LaPdCu4 in R3m
functional: DFT-PBE
remark: doubtful
density of electronic states g(E) within roughly 0.4 eV on either side of the Fermi level: 0.433 states/eV per atom

K3AuSi4 in Pmmn
functional: optB88-vdW
remark: doubtful
electron effective mass: 0.59 m₀

β-SbO2 in C2/c, (001) surface, 11.8 Å film
functional: DFT-PBEsol
WF: 5.33 eV

WMoO4 in P-6m2, Sc_{W} center, substituted fraction x = 1/4
functional: DFT-PBE
remark: doubtful: the moment doesn't fit the electron count, so bands are partly filled on this k-mesh
calculated widest DOS gap near the Fermi level E_F: 0.251 eV
calculated energy of the lowest unoccupied state relative to the highest occupied state: 0.000 eV

ScInO3 in P63/mmc, neutral O vacancy (3-fold site), 30-atom cell, from the pure elements
functional: SevenNet-0+D3(BJ) (machine-learned potential)
formation energy: 6.45 eV

tetragonal HfO2, In_{Hf} center, substituted fraction x = 1/8
functional: DFT-PBE
remark: doubtful
net spin magnetic moment per cell: 0.939 μB

PbS in P63mc
functional: DFT-r2SCAN
remark: doubtful: it includes the strain energy of another functional's geometry
formation enthalpy: -0.63 eV per atom
expt.: PbS (Fm-3m): formation enthalpy -100.4 kJ/mol (298 K)

CoTiO3 in R-3
functional: DFT-r2SCAN
V/N: 10.2 Å3/atom
expt.: volume 10.27 Å³/atom (diffraction)

ZrPt, (001) film, about 8 Å thick, with nickel in place of the outermost platinum
functional: DFT-PBEsol
WF: 3.89 eV

α-TiCl3 in R-3, sheet, 2 layers
functional: optB86b-vdW
net magnetic moment μ: 0.25 μB/atom

Ta2Ga3 in P4/m, (100) surface, 9.5 Å film
functional: DFT-PBEsol
specific surface energy: 1.76 J/m^2

ScInN2 in C2/m
functional: SevenNet-l3i5 (machine-learned potential)
lowest zone-center optical phonon frequency (negative if imaginary): 119.4 cm^-1

LiInO2 in I41/amd, neutral O vacancy, under +1.2% of biaxial strain in the (001) plane, 32-atom cell
functional: DFT-PBEsol
average outward movement of the atoms coordinating the defect site: 0.059 Å
maximum displacement of a host atom from its unrelaxed position: 0.291 Å

MgCdZn4O6 in P3m1, neutral v_{Zn} center (site 3 of 4), simulation box of 36 atoms
functional: DFT-PBEsol
remark: doubtful: the moment doesn't fit the electron count, so bands are partly filled on this k-mesh
net spin magnetic moment per cell: 1.756 μB
largest atomic spin magnetic moment: 0.389 μB

Cd2SSe in Pm, As substituting for Se (site 2 of 4), 1 in 8
functional: DFT-r2SCAN
remark: doubtful: it includes the strain energy of another functional's geometry
energy of substitution: 2.27 eV

NaAgO in F-43m, (110) facet, film thickness 7.9 Å
functional: RPBE
ionisation energy: 3.24 eV

wolframite-type ScTaO4 in P2/c, (001) facet, film thickness 5.1 Å
functional: RPBE
remark: doubtful: it includes the strain energy of another functional's geometry
specific surface energy: 0.98 J/m^2

HfTiO4 in Pmn21, (100) surface, 3.9 Å film
functional: DFT-PBEsol
ionisation energy: 7.63 eV

PdPt2Au2Ag in Amm2
functional: DFT-PBE
calculated E_gap: 0.00 eV

SnGe2SeTe2 in P3m1, neutral Te_{Ge} center (next to 6 Te), simulation box of 24 atoms
functional: DFT-r2SCAN
remark: doubtful: the moment doesn't fit the electron count, so bands are partly filled on this k-mesh
calculated energy of the lowest unoccupied state relative to the highest occupied state: 0.000 eV

NbW2CN2 in C2
functional: PET-OMAD-S (machine-learned potential)
formation enthalpy: -0.63 eV per atom

MAX-phase Ti2AlN, W_{Ti} center, substituted fraction x = 1/16
functional: DFT-PBEsol
energy of substitution: 1.87 eV

Ni4As3Se5 in R3, Pd substituting for Ni (next to 3 As and 3 Se), 1 in 8
functional: DFT-PBEsol
energy of substitution: -0.05 eV

C54-TiSi2, neutral v_{Si} center, simulation box of 36 atoms
functional: DFT-r2SCAN
density of electronic states g(E) within roughly 0.4 eV on either side of the Fermi level: 0.403 states/eV per atom